DFT results

Crystal  Space group  Method  Remark  Volume per atom [A^3/atom]  measured
TaMoRuRh5  Amm2  DFT-r2SCAN  -  14.2  -
orthorhombic AlAu  Pnma, orthorhombic  DFT-PBEsol  -  17.1  -
monoclinic Ge₂SbTe₃  P2₁/m, monoclinic  rVV10  -  31.8  -
tetragonal Rh₂TaHf₃  P4/mmm, tetragonal  DFT-r2SCAN  -  18.0  -
tetragonal RbCl₂  I4/mmm, tetragonal  MACE-MPA-0 (machine-learned potential)  -  38.3  -
monoclinic MnCrTi₂O₈  Cm, monoclinic  DFT-r2SCAN  -  11.3  -
cubic GaTi₃  Pm3̄m, cubic  r2SCAN+SOC  -  16.1  GaTi3 (P63/mmc): volume 16.54 Å³/atom (diffraction)
tetragonal ZnAgPS₄  I4̄, tetragonal  WC  -  21.5  ZnAgPS4 (Pna21): volume 20.59 Å³/atom (diffraction)
tetragonal PdFeNb₂  P4/mmm, tetragonal  MACE-MPA-0 (machine-learned potential)  -  15.7  -
monoclinic ordered InTe₀.₅Se₀.₅  Cm, monoclinic  rVV10  doubtful: it relaxed to a cell whose proportions differ from the given one's by over 8%  31.0  -
rhombohedral Zn₃Be₂Se₅  R3m, rhombohedral  MACE-MPA-0 (machine-learned potential)  -  21.2  -
tetragonal ordered Ga₀.₅Al₀.₅Sb  I4̄2d, tetragonal  DFT-r2SCAN  -  29.2  -